1. CSi2 (P-3m1), +1.5% uniaxial strain along [11-20]: PBEsol density of states N(E) averaged over approximately EF ± 0.2 eV 0.205 states/eV per atom, strain energy Es 1.409 meV atom⁻¹, tension-positive uniaxial stress 2.744 GPa
2. CuFeOS (P4/nmm): PBE density of states N(E) averaged over approximately EF ± 0.2 eV 1.021 states/eV per atom, spin polarization around the Fermi energy -6.45 %, largest atomic spin magnetic moment 3.375 μB
3. MnAu2 (I4/mmm), at 15 GPa: PBEsol density of states N(E) averaged over approximately EF ± 0.2 eV 0.299 states/eV per atom, mean Fermi velocity ⟨vF⟩ 8.143 10⁵ m/s, spin polarization around the Fermi energy 1.20 %, largest atomic spin magnetic moment 3.754 μB; vs expt.: MnAu2 (I4/mmm) at ambient pressure: ordered moment 3.5 μB (for Mn)
4. V₂S₅ (Cmmm), initial space group Cmmm: PBEsol density of states N(E) averaged over approximately EF ± 0.2 eV 0.536 states/eV per atom, spin polarization around the Fermi energy 17.48 %, largest atomic spin magnetic moment 0.512 μB
5. ordered Hf₀.₆Zr₀.₄C (C2/m), under uniaxial strain of +1.6% in the [001] direction: PBE density of states N(E) averaged over approximately EF ± 0.2 eV 0.146 states/eV per atom, strain energy Es 3.962 meV atom⁻¹, tension-positive uniaxial stress 6.327 GPa
6. Ga₃NPAs (P3m1): PBEsol density of states N(E) averaged over approximately EF ± 0.2 eV 0.094 states/eV per atom
7. Lu₂Sc₂Si₃ (P6̄m2), at 8 GPa: WC density of states N(E) averaged over approximately EF ± 0.2 eV 0.577 states/eV per atom
8. Ti2CS (P63/mmc): LAK (remark: doubtful) density of states N(E) averaged over approximately EF ± 0.2 eV 0.268 states/eV per atom
9. LiZn (R-3m), at 3 GPa: PBE density of states N(E) averaged over approximately EF ± 0.2 eV 0.318 states/eV per atom, mean Fermi velocity ⟨vF⟩ 9.874 10⁵ m/s
10. CSi₃ (P3m1), (0001) in-plane biaxial strain of -1%: LDA density of states N(E) averaged over approximately EF ± 0.2 eV 0.184 states/eV per atom
11. W₂IrNi (Pmm2), in the unit cell of W₂IrPt: PBE density of states N(E) averaged over approximately EF ± 0.2 eV 0.750 states/eV per atom, mean Fermi velocity ⟨vF⟩ 3.886 10⁵ m/s
12. Sr₂NbTiO₆ (P4/mmm), +2% uniaxial deformation along [001], cell otherwise fixed: optB86b-vdW density of states N(E) averaged over approximately EF ± 0.2 eV 0.208 states/eV per atom
13. TaTiRu2Co2 (Imm2), -4.5% biaxial strain in the (010) plane: rev-vdW-DF2 density of states N(E) averaged over approximately EF ± 0.2 eV 1.257 states/eV per atom, strain energy Es 75.14 meV atom⁻¹, direction-averaged in-plane stress σip (positive for tension) -20.33 GPa
14. Ba₂Sn₃ (Immm), (010) in-plane biaxial strain of +1.6%: PBEsol density of states N(E) averaged over approximately EF ± 0.2 eV 0.567 states/eV per atom, strain energy Es 3.310 meV atom⁻¹, direction-averaged in-plane stress σip (positive for tension) 0.999 GPa
15. AlB2-type TaB₂ (P6/mmm): PBEsol density of states N(E) averaged over approximately EF ± 0.2 eV 0.323 states/eV per atom, mean Fermi velocity ⟨vF⟩ 8.879 10⁵ m/s
16. Co₃Pd (Imm2), under uniaxial strain of -2% in the [100] direction: PBEsol density of states N(E) averaged over approximately EF ± 0.2 eV 0.901 states/eV per atom, mean Fermi velocity ⟨vF⟩ 3.349 10⁵ m/s, spin polarization around the Fermi energy -69.52 %, largest atomic spin magnetic moment 1.735 μB, strain energy Es 4.891 meV atom⁻¹, tension-positive uniaxial stress -6.789 GPa
17. InBC (P63/mmc): optB88-vdW density of states N(E) averaged over approximately EF ± 0.2 eV 0.252 states/eV per atom
18. CoVSe4 (Cmmm), at 2.5 GPa: AM05 density of states N(E) averaged over approximately EF ± 0.2 eV 0.797 states/eV per atom
19. CoNi3Al4 (Pm): r2SCAN density of states N(E) averaged over approximately EF ± 0.2 eV 0.382 states/eV per atom
20. MoPtS₃Se (Pm): r2SCAN+rVV10 density of states N(E) averaged over approximately EF ± 0.2 eV 0.193 states/eV per atom, largest atomic spin magnetic moment 0.055 μB
21. D03 Fe₃Si: vdW-DF2 density of states N(E) averaged over approximately EF ± 0.2 eV 0.683 states/eV per atom, mean Fermi velocity ⟨vF⟩ 2.770 10⁵ m/s, spin polarization around the Fermi energy -14.23 %, largest atomic spin magnetic moment 2.513 μB; vs expt.: ordered moment 1.35 μB (DO3 ordered, for Fe, polarized neutron diffraction)
22. Bi₂RuFeO₆ (C2/m): PBEsol density of states N(E) averaged over approximately EF ± 0.2 eV 0.620 states/eV per atom, spin polarization around the Fermi energy -30.48 %, largest atomic spin magnetic moment 3.228 μB
23. C40 HfSn₂, (0001) in-plane biaxial strain of +1.2%: r2SCAN+SOC density of states N(E) averaged over approximately EF ± 0.2 eV 0.398 states/eV per atom, direction-averaged in-plane stress σip (positive for tension) 2.569 GPa
24. ZrTa₄C₅ (C2/m), (001) in-plane biaxial strain of +2.4%: PBE density of states N(E) averaged over approximately EF ± 0.2 eV 0.304 states/eV per atom
25. TaPtSe₄ (P2/m): PBE+D3(BJ) density of states N(E) averaged over approximately EF ± 0.2 eV 0.553 states/eV per atom
26. PrAu₂Al₂ (P4/nmm), (110) in-plane biaxial strain of -1.5%: PBEsol (remark: doubtful) density of states N(E) averaged over approximately EF ± 0.2 eV 1.705 states/eV per atom, spin polarization around the Fermi energy 68.14 %, strain energy Es -3.542 meV atom⁻¹
27. TiTaSi₂ (Immm): MS2 density of states N(E) averaged over approximately EF ± 0.2 eV 0.438 states/eV per atom, mean Fermi velocity ⟨vF⟩ 5.665 10⁵ m/s
28. Mo: rev-vdW-DF2 density of states N(E) averaged over approximately EF ± 0.2 eV 0.639 states/eV per atom, mean Fermi velocity ⟨vF⟩ 7.993 10⁵ m/s
29. InAuSb2 (P3m1): RPBE+D3 density of states N(E) averaged over approximately EF ± 0.2 eV 0.539 states/eV per atom, mean Fermi velocity ⟨vF⟩ 6.381 10⁵ m/s
30. Ag₂CuSn (Pmn2₁), (001) in-plane biaxial strain of -0.5%: r2SCAN density of states N(E) averaged over approximately EF ± 0.2 eV 0.258 states/eV per atom, strain energy Es 0.335 meV atom⁻¹, direction-averaged in-plane stress σip (positive for tension) -0.559 GPa
31. NaTi2CAs (P4mm), -2.4% uniaxial strain along [100]: RPBE (remark: doubtful) density of states N(E) averaged over approximately EF ± 0.2 eV 0.474 states/eV per atom
32. Li₂Ag₃In₃ (Cm), +3% (001) biaxial strain, out-of-plane dimension fixed: PBE+D3(BJ) (remark: doubtful: the k-mesh, or the interpolation on it, may be too coarse) density of states N(E) averaged over approximately EF ± 0.2 eV 0.306 states/eV per atom